Simulation summary

| compound | space group | system | theory | remark | ionization potential [eV] | measured |
|---|---|---|---|---|---|---|
| Sn3S4Se2 | R3 | nanosheet, 1-layer | MS-PBEl | doubtful | 6.38 | - |
| Sn2TeSe6 | C2/m | nanosheet, 2-layer-thick film | TASK | - | 5.65 | - |
| ZnMoO4(010) surface | P21/c | 10.2 Å slab | HLE17 | - | 9.41 | - |
| ordered AlP0.75As0.25(11-20) surface | P3m1 | 7.8 Å slab | DFT (r2SCAN) | - | 5.99 | - |
| PbClI | P3m1 | nanosheet, 4-layer-thick film | hybrid DFT (HSE06) | doubtful | 6.80 | - |
| Zr2N2O(100) surface | C2/m | 9.5 Å slab | hybrid DFT (HSE06) | - | 4.85 | - |
| powellite (CaMoO4) | - | (001) facet, 11.3 Å slab | DFT-LDA | - | 7.73 | - |
| Cd3S2Te(100) surface | Imm2 | 6.4 Å slab | PBEsol+D3(BJ) | - | 5.68 | - |
| Pb4SnS5(110) surface | I4/m | 13.1 Å slab | WC | - | 4.36 | - |
| CaSnO3 | Cmcm | (110) surface, 12.0 Å film | DFT (PBEsol) | - | 5.67 | CaSnO3 (Pnma): ionisation energy 8.207 eV (film, 17 nm, in situ UPS) |
| AgSbS2 | P2/c | (010) surface, 11.4 Å film | hybrid DFT (HSE06) | - | 5.01 | - |
| Bi2In3SbTe9 | - | nanosheet | DFT (PBEsol) | doubtful | 5.24 | - |
| B5P2AsSb2(010) surface | Imm2 | 3.4 Å slab | DFT (r2SCAN) | - | 5.28 | - |
| CaCdPH(11-20) surface | P63mc | 10.5 Å slab | DFT-LDA | - | 4.40 | - |
| Bi2Te3 | R3m | nanosheet, 3-layer-thick film | rVV10 | doubtful | 5.21 | Bi2Te3 (R-3m): ionisation energy 5.3 eV (photoemission threshold) |
| LaYO3(10-11) surface | P6/mmm | 8.1 Å slab | DFT (PBEsol) | - | 4.02 | - |
| Sc2CF2 | P-3m1 | nanosheet, 4-layer-thick film | r²SCAN+rVV10 | - | 5.16 | - |
| ZrSHBr | - | nanosheet | r²SCAN+rVV10 | doubtful | 7.03 | - |
| BaPdO3(110) surface | C2/m | 9.7 Å slab | DFT (r2SCAN) | - | 3.98 | - |
| IrAsTe(010) surface | Pca21 | 18.5 Å slab | HISS+SOC | - | 5.55 | - |
| Sr3CaS4 | P4/mmm | (110) surface, 11.8 Å film | HISS | - | 5.54 | - |
| NbS2H | R3m | sheet, 3 layers | DFT-LDA | doubtful | 5.97 | - |
| GaAl2N3(010) surface | Cc | 4.7 Å slab | DFT (PBEsol) | - | 5.36 | - |
| PdNiF6(11-20) surface | R-3 | 9.8 Å slab | hybrid DFT (HSE06) | - | 9.94 | - |